tetragonal CoGa₃ (P4₂/mnm) / MACE-MPA-0 (a learned potential that was trained on PBE), at its own relaxed structure and not DFT's / E_form -0.28 eV per atom; vs experiment: formation enthalpy = -117.6 kJ/mol, or -0.3047 eV/atom (powder, 298 K, direct synthesis calorimetry)
monoclinic KInSe₂ (C2/c) / PBE / E_form -0.92 eV per atom
orthorhombic BaMgF₄ (Cmc2₁), r2SCAN-optimized structure / AFQMC (remark: in a supercell of 12 atoms, carried to the infinite crystal by the RPA) / volume 14.4 Å³ per atom; vs experiment: volume = 14.47 Å³/atom (150 K, diffraction)
rhombohedral TlBiTe₂ (R3̄m), using the r2SCAN-rVV10 relaxed structure / DD-r2SCANH (remark: without spin–orbit coupling, which may invert its bands) / theoretical band-gap energy 0.70 eV
orthorhombic ErSi (Cmcm) / r2SCAN / length of lattice vector a 4.220 Å / b lattice parameter 10.403 Å / lattice constant c 3.794 Å; vs experiment: a = 4.19, b = 10.35, c = 3.78 Å (diffraction, on the paper's own axes)
tetragonal URu₂Si₂ (I4/mmm) / LAK (remark: in its own antiferromagnetic order) / magnetic moment per atom 0.00 Bohr magnetons per atom
La2MgTiO6 (P21/c) / PBEsol (remark: of the electrons alone, at long wavelengths) / refractive index n 2.29 / birefringence 0.0343
monoclinic HfO₂ (P2₁/c) / SCAN / E_form -3.78 eV per atom; vs experiment: formation enthalpy = -1145 kJ/mol (298 K, Barin thermochemical tables)